With Boltzmann equation in r2SCAN, we obtain for monoclinic Mg2ZnS3 (space group Cc) a highest-to-lowest directional ratio of lattice thermal conductivity κ_l at 300 K obtained by solving the BTE with r2SCAN force constants of 1.20, a smallest principal value of the lattice thermal conductivity tensor at 300 K from the Boltzmann transport equation with r²SCAN of 11.64 W/m·K, a mean fractional phonon linewidth at T = 300 K from r²SCAN Boltzmann transport calculations of 0.87 % and an average lattice thermal conductivity at 300 K (r2SCAN) of 12.8 W/m·K. Calculations on cubic Ca6Fe7V3O24 (space group I-43d) with r2SCAN+U yield a shear modulus G of 60 GPa and an E of 155 GPa. Calculations on tetragonal CuCd2AlTe4 (space group I-42m) with Boltzmann equation in r2SCAN+rVV10 yield a wave-like tunneling fraction of the lattice thermal conductivity at 300 K from the Boltzmann transport equation with r2SCAN of 2.15 %, a highest-to-lowest directional ratio of lattice thermal conductivity κ_l at 300 K obtained by solving the BTE with r2SCAN force constants of 1.26, a smallest principal value of the lattice thermal conductivity tensor at 300 K from the Boltzmann transport equation with r²SCAN of 3.62 W/m·K, a mean fractional phonon linewidth at T = 300 K from r²SCAN Boltzmann transport calculations of 1.72 % and an isotropic average of the lattice thermal conductivity tensor at 300 K (Boltzmann transport, r2SCAN meta-GGA) of 4.24 W/m·K. With hybrid DFT (HSE06), we obtain for Ag3Mo3O9(AsO4) (space group P-1) a magnetization M of 0.0 Bohr magnetons per atom. As measured, TaSbO4 (Pnna) has a volume of 13.37 Å³/atom (diffraction). Calculations on orthorhombic TaSbO4 (space group Pnna) with r2SCANh yield an average volume per atom of 14 A^3/atom. Calculations on monoclinic bismuth manganite (space group C2/c) with r2SCAN+U (remark: without scattering by spins) yield a κ_L along a at 300 K (BTE, r2SCAN+U) of 2.82 W/m·K, a b-axis κ_L at 300 K from the phonon BTE with r2SCAN+U of 2.31 W/m·K, a phonon thermal conductivity in the c direction at 300 K from the BTE with r2SCAN+U force constants of 2.41 W/m·K, a lattice thermal conductivity along the most conductive direction at 300 K (BTE, r2SCAN+U) of 3.00 W/m·K and an orientation-averaged κ_ph at 300 K with all elements monoisotopic (Boltzmann transport, r2SCAN with a Hubbard U correction) of 2.56 W/m·K. With DFT (r2SCAN), we obtain for cubic actinium dihydride (space group Fm-3m) a theoretical electronic band gap of 0.0 eV. With DFT (r2SCAN), we obtain for orthorhombic Mg2InSbN4 (space group Pmn21) an aa component of the lattice thermal conductivity tensor at 300 K (BTE with r2SCAN force constants) of 61.09 W/m·K, a κ_lat,b (300 K, BTE, r2SCAN) of 37.24 W/m·K, a lattice thermal conductivity along [001] at 300 K obtained by solving the BTE with r2SCAN force constants of 48.02 W/m·K, a r2SCAN BTE mean free path Λ_50 at 50% thermal conductivity accumulation at 300 K of 290.9 nm, a direction-averaged phonon thermal conductivity of the isotopically pure crystal at 300 K from the Boltzmann transport equation with r2SCAN of 50.09 W/m·K and a relative weight of four-phonon processes in the scattering of heat-conducting phonons at 300 K (r2SCAN Boltzmann transport) of 3.5 %.